According to DFT-PBEsol, In substituting for Pd in PdGa5 (I4/mcm) (1 in 4) has a cell parameter a of 6.466 angstrom, a unit-cell edge length c of 10.21 angstrom, an avg. dopant–NN distance (10 neighbors) of 2.827 angstrom and a relative variation of the volume per atom of 4.880 %.
At the DFT-r2SCAN level, a nitrogen-for-oxygen substitution (N_{O}) (next to 2 Al and 2 Y) in rhombohedral YAlO3 (R32) (doped with 16.7% nitrogen) shows a cell parameter a of 5.383 angstrom, a unit-cell edge length c of 13.96 angstrom, an avg. dopant–NN distance (4 neighbors) of 2.106 angstrom and a relative variation of the volume per atom of 2.327 %.
At the DFT-PBEsol level, a gallium-for-germanium substitution (Ga_{Ge}) (site 1 of 12) in triclinic Ge6Si (P1) (1 in every 24 substituted) shows a cell parameter a of 3.972 angstrom, a lattice parameter b of 6.921 angstrom, a unit-cell edge length c of 12.03 angstrom, an avg. dopant–NN distance (4 neighbors) of 2.442 angstrom and a relative variation of the volume per atom of 0.141 %.
According to r²SCAN+D3(BJ), a bromine-for-sulfur substitution (Br_{S}) (site 1 of 3) in trigonal NbMoS3Se (P3m1) (1 in every 12 substituted) has a cell parameter a of 3.299 angstrom, a unit-cell edge length c of 12.38 angstrom, an avg. dopant–NN distance (3 neighbors) of 2.621 angstrom and a relative variation of the volume per atom of 0.728 %.
According to DFT-PBE, Ag2Se (P212121) has a cell parameter a of 4.519 angstrom, a lattice parameter b of 7.088 angstrom and a unit-cell edge length c of 7.697 angstrom. As measured, it has a = 4.336, b = 7.072, c = 7.779 Å (powder, 300 K, synchrotron XRD, on the paper's own axes).
At the DFT-r2SCAN level, orthorhombic TiMoP2 (Imm2) shows a cell parameter a of 3.202 angstrom, a lattice parameter b of 3.302 angstrom and a unit-cell edge length c of 11.16 angstrom.
According to DFT-PBE, a sulfur-for-phosphorus substitution (S_{P}) in rhombohedral CdSnPSb (R3m) (1 in every 7 substituted) has a cell parameter a of 4.444 angstrom, a unit-cell edge length c of 21.95 angstrom, an avg. dopant–NN distance (4 neighbors) of 2.686 angstrom and a relative variation of the volume per atom of 0.583 %.
According to DFT-PBEsol, a bismuth-for-vanadium substitution (Bi_{V}) in rutile VO2 (1 in every 8 substituted) has a cell parameter a of 4.597 angstrom, a unit-cell edge length c of 2.921 angstrom, an avg. dopant–NN distance (6 neighbors) of 2.227 angstrom and a relative variation of the volume per atom of 7.059 %.
At the DFT-r2SCAN level, TaSiC2 (R3m) shows a cell parameter a of 3.203 angstrom and a unit-cell edge length c of 16.60 angstrom.
At the DFT-PBEsol level, rutile-type SiO2 shows a cell parameter a of 4.195 angstrom, a unit-cell edge length c of 2.678 angstrom, a mass density of 4.234 g/cc, an average nearest-neighbor distance ⟨d_NN⟩ of 1.766 angstrom and a closest atom–atom distance of 1.766 angstrom. Measurements on it find a = 4.177, c = 2.666 Å (diffraction) and a density of 4.287 g/cm³ (stishovite, calculated from cell).
According to DFT-PBEsol, a 2D form of HfZrSe4 has a cell parameter a of 3.726 angstrom, a lattice parameter b of 6.455 angstrom, an average nearest-neighbor distance ⟨d_NN⟩ of 2.658 angstrom, a thickness between the outermost atoms of 3.153 angstrom and an average bond length from Se to its 3 closest atoms of 2.665 angstrom.
According to DFT-PBEsol, a zirconium-for-hafnium substitution (Zr_{Hf}) in monoclinic MgHfTiO5 (C2/m) (1 in every 6 substituted) has a cell parameter a of 10.01 angstrom, a lattice parameter b of 3.848 angstrom, a unit-cell edge length c of 10.16 angstrom, an avg. dopant–NN distance (6 neighbors) of 2.085 angstrom and a relative variation of the volume per atom of 0.202 %.
At the DFT-PBE level, GeAs (I4mm) shows a cell parameter a of 3.731 angstrom, a unit-cell edge length c of 6.035 angstrom, a mass density of 5.835 g/cc, an average nearest-neighbor distance ⟨d_NN⟩ of 2.528 angstrom and a closest atom–atom distance of 2.528 angstrom. Experiment gives it a = 3.715, c = 5.832 Å (powder, X-ray diffraction) and a density of 6.1 g/cm³ (tetragonal high-pressure phase (distorted NaCl), quenched, X-ray density).
At the DFT-PBEsol level, an antimony-for-niobium substitution (Sb_{Nb}) in tetragonal NbSi2C3 (I-4m2) (1 in every 5 substituted) shows a cell parameter a of 3.143 angstrom, a unit-cell edge length c of 14.15 angstrom, an avg. dopant–NN distance (4 neighbors) of 2.161 angstrom and a relative variation of the volume per atom of 0.608 %.
At the DFT-PBEsol level, orthorhombic TaTi3Si4 (Pmmm) shows a cell parameter a of 3.555 angstrom, a lattice parameter b of 4.316 angstrom and a unit-cell edge length c of 7.558 angstrom.
At the DFT-PBEsol level, an indium-for-tin substitution (In_{Sn}) (4-fold site) in spinel Sn3N4 (1 in every 12 substituted) shows a cell parameter a of 9.065 angstrom, an avg. dopant–NN distance (4 neighbors) of 2.150 angstrom and a relative variation of the volume per atom of 0.688 %.
According to DFT-PBE, LiAsSe2 (Cc) has a cell parameter a of 12.56 angstrom, a lattice parameter b of 5.555 angstrom, a unit-cell edge length c of 5.618 angstrom, a mass density of 4.403 g/cc, an average nearest-neighbor distance ⟨d_NN⟩ of 2.498 angstrom and a conventional-cell β of 112.6 °.
At the DFT-PBE level, orthorhombic PtNiGeSi (Pmn21) shows a cell parameter a of 3.568 angstrom, a lattice parameter b of 5.508 angstrom, a unit-cell edge length c of 5.971 angstrom, a mass density of 10.03 g/cc, an average nearest-neighbor distance ⟨d_NN⟩ of 2.392 angstrom and a closest atom–atom distance of 2.350 angstrom.
At the DFT-PBEsol level, a chlorine-for-oxygen substitution (Cl_{O}) (site 3 of 4) in trigonal Cu4InGa3O8 (P-3m1) (doped with 4.17% chlorine) shows a cell parameter a of 3.052 angstrom, a unit-cell edge length c of 23.13 angstrom, a d_avg (doped site to nearest atom) of 2.131 angstrom and a relative variation of the volume per atom of 0.951 %.
At the DFT (LDA) level, a chlorine-for-sulfur substitution (Cl_{S}) (site 1 of 3) in trigonal Zn4S3Se (P3m1) (1 in every 12 substituted) shows a cell parameter a of 3.826 angstrom, a unit-cell edge length c of 12.47 angstrom, an avg. dopant–NN distance (4 neighbors) of 2.517 angstrom and a relative variation of the volume per atom of 1.738 %.
According to DFT-PBE, trigonal MgZn3S2Se2 (P3m1) has a cell parameter a of 3.989 angstrom, a unit-cell edge length c of 13.12 angstrom, a mass density of 4.066 g/cc, an average nearest-neighbor distance ⟨d_NN⟩ of 2.427 angstrom and a closest atom–atom distance of 2.362 angstrom.
According to DFT-PBE, a lead-for-niobium substitution (Pb_{Nb}) in trigonal VNbCN (P3m1) (doped with 11.1% lead) has a cell parameter a of 2.972 angstrom, a unit-cell edge length c of 5.328 angstrom, an avg. dopant–NN distance (6 neighbors) of 2.397 angstrom and a relative variation of the volume per atom of 2.614 %.
According to r²SCAN+D3(BJ), demicheleite-(I) (BiSI) has a cell parameter a of 8.598 angstrom, a lattice parameter b of 4.173 angstrom and a unit-cell edge length c of 10.40 angstrom. As measured, it has a = 8.46, b = 4.14, c = 10.15 Å (diffraction, on the paper's own axes).
According to DFT-r2SCAN, a cadmium-for-scandium substitution (Cd_{Sc}) in orthorhombic Sc2GaN3 (Cmc21) (1 in every 12 substituted) has a cell parameter a of 10.71 angstrom, a lattice parameter b of 6.189 angstrom, a unit-cell edge length c of 4.635 angstrom, an avg. dopant–NN distance (5 neighbors) of 2.328 angstrom and a relative variation of the volume per atom of 1.172 %.
According to DFT-PBE, monoclinic GeSi2C2Sn (Cm) has a cell parameter a of 11.49 angstrom, a lattice parameter b of 3.483 angstrom, a unit-cell edge length c of 5.095 angstrom, a mass density of 4.859 g/cc, an average nearest-neighbor distance ⟨d_NN⟩ of 2.032 angstrom and a conventional-cell β of 114.5 °.
According to DFT-PBE, Ag substituting for Sn in rock-salt SnSe (Fm-3m) (1 in 16) has a cell parameter a of 6.025 angstrom, an avg. dopant–NN distance (6 neighbors) of 2.956 angstrom and a relative variation of the volume per atom of -1.998 %.
At the DFT (LDA) level, trigonal Al5GaN6 (P31m) shows a cell parameter a of 5.371 angstrom and a unit-cell edge length c of 4.993 angstrom.
At the DFT-PBE level, N substituting for O (site 2 of 3) in ZrTi3O8 (C222) (1 in 24) shows a cell parameter a of 5.458 angstrom, a lattice parameter b of 10.02 angstrom, a unit-cell edge length c of 5.471 angstrom, an avg. dopant–NN distance (3 neighbors) of 2.079 angstrom and a relative variation of the volume per atom of 0.373 %.
According to DFT-PBE, a sulfur-for-arsenic substitution (S_{As}) in orthorhombic OsPAs (Pmn21) (1 in every 8 substituted) has a cell parameter a of 3.008 angstrom, a lattice parameter b of 5.292 angstrom, a unit-cell edge length c of 6.057 angstrom, an avg. dopant–NN distance (4 neighbors) of 2.426 angstrom and a relative variation of the volume per atom of -0.463 %.
At the DFT-PBE level, orthorhombic TiSi (Cmmm) shows a cell parameter a of 3.656 angstrom, a lattice parameter b of 4.192 angstrom, a unit-cell edge length c of 3.810 angstrom, a mass density of 4.320 g/cc, an average nearest-neighbor distance ⟨d_NN⟩ of 2.640 angstrom and a closest atom–atom distance of 2.640 angstrom. When TiSi (Pnma) is measured, the density is 4.21 g/cm³ (X-ray).
At the DFT-PBE level, Sn substituting for In (site 3 of 3) in In3GaO6 (R3) (1 in 12) shows a cell parameter a of 5.469 angstrom, a unit-cell edge length c of 14.48 angstrom, an avg. dopant–NN distance (6 neighbors) of 2.141 angstrom and a relative variation of the volume per atom of 0.727 %.
According to DFT-r2SCAN, tetragonal BaCu2As2 (I4/mmm) has a cell parameter a of 4.206 angstrom and a unit-cell edge length c of 11.75 angstrom. Experimentally, it has a = 4.446, c = 10.07 Å.